[DFT-LDA] Ti3C2Ge MAX phase: density of states N(E) averaged over approximately EF ± 0.4 eV = 0.300 states/eV per atom
[DFT-LDA] NbMoTe4 (P-6m2), Te-site Sb (next to 3 Mo), doped with 6.25% antimony and biaxially strained by +2.4% in the (0001) plane (remark: doubtful: the cells may differ in a second way, such as a distortion that only some of them made, so their differences needn't come from the stated change): density of states N(E) averaged over approximately EF ± 0.4 eV = 0.515 states/eV per atom
[GGA-PBEsol] (111) Be3Mn surface (Pm-3m), d_slab = 5.6 Å: net spin moment = 0.2 μ_B/atom
[GGA-PBEsol] (100) YCu2 surface (Imma), d_slab = 6.4 Å: E_vac − EF = 3.7 eV
[GGA-PBE] rock-salt BaO: cell length a = 5.615 angstrom, volumetric mass density = 5.754 g cm⁻³, average nearest-neighbour interatomic distance = 2.807 angstrom, average bond length from Ba to its 6 closest atoms = 2.807 angstrom; vs experimental value: a = 5.53 Å (rock salt), density 6.001 g/cm³ (rock salt, 296 K, X-ray density)
[PBE+U] tetragonal BaTiO3 (P4mm): cell volume per atom = 13 Å3/atom; vs experimental value: volume 12.86 Å³/atom (diffraction)
[GGA-PBEsol] (110) face-centered cubic Ru surface, d_slab = 6.7 Å: E_vac − EF = 4.5 eV; vs experimental value: Ru (hexagonal close packed, P63/mmc): work function 4.71 eV
[GGA-PBE] YScSi2O7 (C2/m), neutral O vacancy (site 5 of 5), 44-atom cell, chemical potentials of the pure elements (remark: doubtful: it includes the strain energy of another functional's geometry): defect formation enthalpy ΔHf = 5.6 eV